- Ca2InN (space group Cmcm): r2SCAN+rVV10 magnetic moment 0.0 μB per atom
- Si: the Si(001) surface with 1 Br, 1 Cl and 2 H added, structure d29f7f: our DFT code (PBEsol) energy change from the start -1.59 eV
- InP containing 9×10¹⁴ Cd atoms/cm³ and strained by +0.53%: VASP (r2SCAN) (remark: the next with an even envelope) splitting ΔE to the next level 24.9 meV
- potassium gold fluoride (KAuF₆) (space group R3̄, No. 148): r²SCAN ε_∞ (r2SCAN) 2.52
- UAl4 (space group Imma), (101) surface: RPBE ΔE_Cl (RPBE) -1.80 eV, OH adsorption energy (RPBE) -1.41 eV, RPBE-calculated ΔE_ads(Cl) − ΔE_ads(OH) -0.39 eV
- chalcopyrite CuBSe2 (space group I-42d), (110) surface: HSE06, with the vacuum from r2SCAN+rVV10 HSE06 ionization potential 5.37 eV, HSE06 electron affinity of the most stable surface 3.01 eV
- intermetallic Zr₂TcCo (space group Fm3̄m, No. 225): r²SCAN magnetic moment 0.0 μB per atom
- Be₄TeSe₃ (space group I4̄2m, No. 121): HSE computed min. direct gap 3.09 eV
- monoclinic NbTe₂ (space group C2/m, No. 12): r2SCAN+D4 formation energy -0.5 eV per atom
- CsTlGe2Cl6 (space group R3): HSE computed min. direct gap 3.77 eV
- antifluorite Na2S (space group Fm-3m): r²SCAN mass density 1.88 g cm⁻³, energy relative to the most stable decomposition products -602 meV/atom, cohesive energy of the solid 2.98 eV per atom; vs experimental value: density = 1.856 g/cm³ (C1), cohesive energy = 207.4 kcal/mol (antifluorite)
- intermetallic Y₂Zr₄Mo₉Re₃ (space group P3̄m1, No. 164), (0001) slab, another cut: GGA-PBE E_surf 2.1 J/m²
- GaN: GaN with 1 In, 2 N and 1 Si added, and 2 Ga removed, in charge state +1, structure 65f262: our DFT code (PBEsol) energy change from the start 0.50 eV
- calcium lead mercury chloride (CaPbHg₆Cl₁₈) (space group C2, No. 5): HSE06+D3 magnetic moment 0.0 μB per atom
- ThNF (space group R3̄m, No. 166): r2SCAN+rVV10 formation energy -3.1 eV per atom
- Sr2As2O7 (space group C2/m): r²SCAN computed bandgap 4.3 eV
- LiYTe2 (space group I41/amd): HSE computed min. direct gap 1.56 eV
- silver aluminum telluride (AgAlTe₂) (space group I4̄2d, No. 122): r2SCAN+rVV10 formation energy -0.4 eV per atom
- CuGaO₂:Mg (22% CuScO₂, [Mg] = 10^20.46 cm⁻³, growth temperature 560 °C, anion share 0.66, Cu share 1): VASP (PBEsol) log10 of the compensating charge concentration in cm⁻³ 14.8
- cesium calcium zirconium fluoride (CsCaZrF₇) (space group Cmcm, No. 63): r²SCAN formation energy -4.0 eV per atom
- ScSbO₃ (space group Pnma, No. 62): HSE computed bandgap 3.3 eV
- H|Si1Ge1Si2|H at +3% strain with 15×10¹² electrons per cm²: VASP (PBE, rigid bands) Stark-effect gap shift ΔE_g 21 meV, gate voltage V_g 1.96 V, t_CET 1.78 nm
- intermetallic Zr₃Cu₅Al₃ (space group P3m1, No. 156): r²SCAN formation energy -0.4 eV per atom
- double perovskite Cs₂NaScBr₆ (space group Fm3̄m, No. 225): r²SCAN formation energy -2.0 eV per atom
- SrHCl (space group P4/nmm, No. 129): r²SCAN volume per atom 20 Å³/atom; vs experimental value: volume = 19.55 Å³/atom (diffraction)
- 20-µm-thick 2H-AlGaN₂ drift layer doped to 1.8 × 10¹⁶ cm⁻³: VASP (PBE) breakdown voltage 1530 V, peak electric field at breakdown 3.38 MV/cm, log10 of the tunneling current at the breakdown voltage -4.21 A/cm², hole impact ionization threshold energy 4.01 eV
- BiBO3 (space group P21/c): evGW0 from PBE minimum direct band gap (evGW0) 5.06 eV
- NbNiGe (space group Pnma): r²SCAN volume per atom 14 Å³/atom
- CuBe₂O₂F (space group R3̄m, No. 166): the study of doping limits (r2SCAN, against HSE06's band edges) p-type Fermi-level pinning energy above the valence-band maximum -0.30 eV, n-type doping limit below the CBM 1.33 eV
- tantalum arsenide (TaAs) (space group I4₁md, No. 109): r2SCAN+rVV10 volume per atom 17 Å³/atom
- ZrCoGa (space group P-62m): r²SCAN volume per atom 15 Å³/atom
- thulium ruthenium silicide (TmRuSi) (space group P4/nmm, No. 129), (0 0 1) slab: RPBE dissociative adsorption barrier of gas-phase H₂ (RPBE) 0.20 eV, dissociation barrier of adsorbed H₂ (RPBE) 0.26 eV, RPBE energy of the H₂ dissociation transition state relative to the gas-phase molecule and clean surface 0.20 eV, adsorption energy of intact H₂ (RPBE) -0.05 eV, DFT-RPBE energy of side-by-side H₂ dissociation products -0.24 eV